Calculated properties

Within HSE06, a two-dimensional structure of ordered W₀.₅Mo₀.₅O₃ (Amm2, orthorhombic) (1L) is found to have a calculated band-gap energy of 1.09 eV.

Within PBE+D3(BJ), a sheet of α-V2O5 (Pmmn) (2 layers) is found to have a conduction band minimum below the vacuum level of 6.81 eV. Experiment gives V2O5 (Pmmn) an electron affinity of 6.46 eV.

CdZnNbVO7 (P1) was studied in PBE (remark: doubtful: the cell and its end members may not have kept one structure), where its E_mix (ref. CdZnV₂O₇ and CdZnNb₂O₇, both C2) equals -11.18 meV/atom.

ZrCl₄ (zirconium tetrachloride) (P2/c, monoclinic) was studied in PBE+D3(BJ), where its volume per atom equals 27.2 Å³ per atom. In the lab, ZrCl4 (P2/c) shows a volume of 27.82 Å³/atom (diffraction).

Within PBE, the (101̄0) surface of layered hexagonal aluminum nitride (P6₃/mmc, hexagonal) (film thickness 14.3 Å) is found to have a conduction band minimum below the vacuum level of 2.67 eV. Experimentally, AlN (wurtzite, P63mc) has an electron affinity of 1.9 eV (298 K).

A neutral vacancy on the Pt sublattice (V_Pt) (site 2 of 3) in Pt₃TeSe₅ (P3m1, trigonal) (36-atom simulation cell) was studied in r²SCAN+D3(BJ), where its electronic density of states near the Fermi level (within about 0.4 eV) equals 0.311 states/eV per atom.

Mg₃Se₂S (Cmc2₁, orthorhombic) was studied in HSE06@PBE, where its calculated band-gap energy equals 3.80 eV.

Within HSE06@PBE, a sheet of Ga2SeS (P3m1) (2 layers) is found to have a calculated band-gap energy of 2.54 eV.

Within PBEsol, ordered Mo₀.₈₇₅W₀.₁₂₅ (Im3̄m, cubic) is found to have a lattice constant a of 6.263 Å.

Within PBE, BaSrNF (R3m, rhombohedral) is found to have a bulk modulus of 47 GPa.

The (112̄0) surface of Ti₂NCl (P6̄m2, hexagonal) (film thickness 7.5 Å) was studied in PBE, where its mean nearest-neighbor separation equals 2.165 Å, its film thickness (nucleus to nucleus) equals 7.215 Å and its shortest interatomic distance equals 1.965 Å.

Within PBE, the (112̄0) surface of InGa₂AsSb₂ (P3m1, trigonal) (film thickness 8.8 Å) is found to have a calculated minimum direct band gap of 0.739 eV.

Within PBEsol, Cd substituting for Zn in L12 NbZn3 (Pm-3m) (1 in 24) is found to have a ΔE_sub of 0.67 eV.

SiO₂ (silica) (P2₁, monoclinic) was studied in HSE06@PBE, where its calculated minimum direct band gap equals 7.445 eV. As measured, SiO2 (P42/mnm) has an optical gap of 8.75 eV (single crystal, 290 K, optical absorption threshold).

A neutral vacancy on the Hf sublattice (V_Hf) (site 3 of 3) in Hf₅CN₄ (R3̄m, rhombohedral) (30-atom simulation cell) was studied in LDA, where its electronic density of states near the Fermi level (within about 0.4 eV) equals 0.235 states/eV per atom.

Within PET-OMat-S (machine-learned potential), the (110) surface of Ti₂CN (P4/mmm, tetragonal) (film thickness 10.6 Å) is found to have a surface energy σ of 1.27 J/m^2.